DFT results

Crystal	Symmetry	Case	Theory	Result	lab value
Si7C6Ge	Cm	at 8 GPa	DFT (r2SCAN)	a-axis length 10.91 Å; lattice parameter b 3.036 Å; c-axis length 9.722 Å; density 3.546 g/cc; mean nearest-neighbour (NN) spacing 1.821 Å; shortest Si–X distance (X in the first shell) 1.819 Å	-
monoclinic N₅Sc₄Y	C2/m	-	DFT (PBE)	a-axis length 10.79 Å; lattice parameter b 3.253 Å; c-axis length 7.981 Å; density 4.613 g/cc; mean nearest-neighbour (NN) spacing 2.240 Å; conventional unit-cell parameter β 119.5 degrees	-
orthorhombic I₂MoP₂W	Pmc2₁	under uniaxial strain of +2% in the [001] direction	r2SCAN+D3(BJ)	a-axis length 3.415 Å; lattice parameter b 12.62 Å; c-axis length 6.305 Å; density 7.281 g/cc; mean nearest-neighbour (NN) spacing 2.525 Å; shortest W–X distance (X in the first shell) 2.424 Å	-
trigonal AlGa₅P₆	P3m1	-0.5% (0001) biaxial strain	DFT (PBE)	a-axis length 3.863 Å; c-axis length 19.22 Å; density 3.752 g/cc; mean nearest-neighbour (NN) spacing 2.374 Å; shortest Ga–X distance (X in the first shell) 2.374 Å; maximum distance from Ga to its first-shell neighbors 2.392 Å	-
epsilon-Ti2N	P42/mnm	-	DFT (PBE)	a-axis length 4.954 Å; c-axis length 3.035 Å; density 4.892 g/cc; mean nearest-neighbour (NN) spacing 2.080 Å	a = 4.943, c = 3.036 Å (anti-rutile type, 298 K), density = 4.913 g/cm³ (X-ray density)
orthorhombic B₆Mo₅	Cmmm	+1% (010) biaxial strain	DFT (PBEsol)	a-axis length 3.097 Å; lattice parameter b 22.12 Å; c-axis length 3.164 Å; density 8.347 g/cc; mean nearest-neighbour (NN) spacing 2.047 Å; shortest Mo–X distance (X in the first shell) 2.282 Å	-
anti-Ruddlesden–Popper Ba4As2O	I4/mmm	-	DFT (PBEsol)	a-axis length 5.152 Å; c-axis length 17.13 Å; density 5.222 g/cc; mean nearest-neighbour (NN) spacing 2.889 Å	a = 5.125 Å
orthorhombic Ba₂Cu₂LaO₇Tl	Pmm2	-	DFT (PBEsol)	a-axis length 3.881 Å; lattice parameter b 12.51 Å; c-axis length 3.908 Å; density 7.502 g/cc; mean nearest-neighbour (NN) spacing 2.164 Å	-
orthorhombic GaNi₂O₅Tl	Cmcm	-	PBE+U	a-axis length 3.592 Å; lattice parameter b 5.803 Å; c-axis length 21.74 Å	-
rhombohedral AsB₂Sb	R3m	-	DFT (PBEsol)	a-axis length 3.537 Å; c-axis length 17.36 Å; density 5.783 g/cc; mean nearest-neighbour (NN) spacing 2.113 Å; shortest Sb–X distance (X in the first shell) 2.196 Å; maximum distance from Sb to its first-shell neighbors 2.265 Å	-
Cd4Zn2S5Te	P3m1	-	DFT (PBE)	a-axis length 4.166 Å; c-axis length 20.41 Å; density 4.700 g/cc; mean nearest-neighbour (NN) spacing 2.487 Å	-
trigonal COPbSn	P3m1	-	rev-vdW-DF2	a-axis length 3.668 Å; c-axis length 6.599 Å; density 7.642 g/cc; mean nearest-neighbour (NN) spacing 2.221 Å	-
SrMn2BiO6	I4mm	spins ferromagnetic	DFT (PBEsol)	a-axis length 5.426 Å; c-axis length 7.760 Å; density 7.306 g/cc; mean nearest-neighbour (NN) spacing 2.020 Å	-
EuMnGaAl2	Pnma	-	PBE+U	a-axis length 8.407 Å; lattice parameter b 4.185 Å; c-axis length 11.25 Å	-
orthorhombic CaO₆PbZr₂	Amm2	pressure: 8 GPa	DFT (PBEsol)	a-axis length 4.073 Å; lattice parameter b 7.957 Å; c-axis length 8.019 Å; density 6.718 g/cc; mean nearest-neighbour (NN) spacing 2.111 Å; shortest Zr–X distance (X in the first shell) 2.002 Å	-
rhombohedral BiGaGe₃Te₆	R3m	+1.2% (0001) biaxial strain	rev-vdW-DF2	a-axis length 4.246 Å; c-axis length 61.51 Å; density 6.548 g/cc; mean nearest-neighbour (NN) spacing 2.908 Å; shortest Ge–X distance (X in the first shell) 2.838 Å; maximum distance from Ge to its first-shell neighbors 3.175 Å	-
FeNiS4	P2/m	+0.5% uniaxial strain along [100]	DFT-LDA	a-axis length 4.467 Å; lattice parameter b 3.381 Å; c-axis length 5.358 Å; density 4.983 g/cc; mean nearest-neighbour (NN) spacing 2.185 Å; shortest S–X distance (X in the first shell) 2.113 Å	-
TaVFe	Amm2	-	DFT (PBE)	a-axis length 7.953 Å; lattice parameter b 4.953 Å; c-axis length 8.525 Å	-
InGa2AlO6	Cm	-1% uniaxial strain along [100]	DFT (PBE)	a-axis length 12.47 Å; lattice parameter b 3.139 Å; c-axis length 6.003 Å; density 5.479 g/cc; mean nearest-neighbour (NN) spacing 1.899 Å; shortest Al–X distance (X in the first shell) 1.904 Å	-
trigonal Al₃As₂P	P3m1	under uniaxial strain of -1% in the [11-20] direction	DFT (PBE)	a-axis length 4.002 Å; c-axis length 19.64 Å; density 3.213 g/cc; mean nearest-neighbour (NN) spacing 2.428 Å; shortest Al–X distance (X in the first shell) 2.389 Å; maximum distance from Al to its first-shell neighbors 2.480 Å	-
orthorhombic N₂VW	Amm2	-	DFT (PBEsol)	a-axis length 2.804 Å; lattice parameter b 5.473 Å; c-axis length 9.680 Å; density 11.75 g/cc; mean nearest-neighbour (NN) spacing 2.097 Å; shortest N–X distance (X in the first shell) 2.087 Å	-
orthorhombic Ba₂O₆TiZr	Pmm2	-1.5% (001) biaxial strain	DFT (PBE)	a-axis length 4.085 Å; lattice parameter b 8.074 Å; c-axis length 4.292 Å; density 5.979 g/cc; mean nearest-neighbour (NN) spacing 2.141 Å; shortest O–X distance (X in the first shell) 1.813 Å	-
hexagonal B₃Ru₂	P6₃/mmc	+1% (0001) biaxial strain	DFT (PBEsol)	a-axis length 2.920 Å; c-axis length 12.70 Å; density 8.307 g/cc; mean nearest-neighbour (NN) spacing 2.052 Å; shortest B–X distance (X in the first shell) 1.862 Å; maximum distance from B to its first-shell neighbors 2.189 Å	unstrained B3Ru2 (hexagonal, P63/mmc): a = 2.905, c = 12.81 Å, density = 8.32 g/cm³ (theoretical density from lattice)
trigonal S₂Se₂TaW	P3m1	+0.5% (0001) biaxial strain	PBE+D3(BJ)	a-axis length 3.303 Å; c-axis length 24.73 Å; density 8.338 g/cc; mean nearest-neighbour (NN) spacing 2.494 Å; shortest S–X distance (X in the first shell) 2.429 Å; maximum distance from S to its first-shell neighbors 2.451 Å	-
monoclinic CN₄Ta₄V	Cm	under uniaxial strain of +3% in the [001] direction	DFT (r2SCAN)	a-axis length 12.33 Å; lattice parameter b 2.915 Å; c-axis length 5.991 Å; density 13.05 g/cc; mean nearest-neighbour (NN) spacing 2.174 Å; shortest C–X distance (X in the first shell) 2.174 Å	-
orthorhombic IrSiTi	Pnma	under uniaxial strain of +2.4% in the [010] direction	DFT (PBEsol)	a-axis length 6.160 Å; lattice parameter b 3.937 Å; c-axis length 7.135 Å; density 10.29 g/cc; mean nearest-neighbour (NN) spacing 2.470 Å; shortest Si–X distance (X in the first shell) 2.374 Å	-
rhombohedral BaLa₂O₆Ti	R32	pressure: 4 GPa	DFT (PBE)	a-axis length 6.148 Å; c-axis length 15.77 Å; density 5.397 g/cc; mean nearest-neighbour (NN) spacing 2.100 Å; (V − V0)/V0 -5.573 %	-
trigonal AlInN₂	P3m1	-	DFT (PBEsol)	a-axis length 3.315 Å; c-axis length 10.85 Å; density 5.463 g/cc; mean nearest-neighbour (NN) spacing 1.972 Å; shortest Al–X distance (X in the first shell) 1.872 Å; maximum distance from Al to its first-shell neighbors 1.988 Å	-
cubic AsNiSi	F-43m	-	DFT (PBEsol)	a-axis length 5.631 Å; density 6.015 g/cc; mean nearest-neighbour (NN) spacing 2.438 Å	-
O₂Ti(B)	-	-	DFT (PBE)	a-axis length 12.29 Å; lattice parameter b 3.760 Å; c-axis length 6.626 Å; density 3.624 g/cc; mean nearest-neighbour (NN) spacing 1.864 Å; conventional unit-cell parameter β 107.0 degrees	a = 12.197, b = 3.754, c = 6.535 Å (on the paper's own axes), density = 3.73 g/cm³ (TiO2(B), monoclinic)
tetragonal Ba₂O₆SnTi	P4mm	-	DFT (r2SCAN)	a-axis length 5.731 Å; c-axis length 4.136 Å; density 6.567 g/cc; mean nearest-neighbour (NN) spacing 2.142 Å; shortest Ti–X distance (X in the first shell) 1.827 Å; maximum distance from Ti to its first-shell neighbors 1.982 Å	-
trigonal CoRh	P3m1	-1.2% (0001) biaxial strain	DFT (PBEsol)	a-axis length 2.572 Å; c-axis length 8.335 Å; density 11.26 g/cc; mean nearest-neighbour (NN) spacing 2.486 Å; shortest Co–X distance (X in the first shell) 2.410 Å; maximum distance from Co to its first-shell neighbors 2.573 Å	-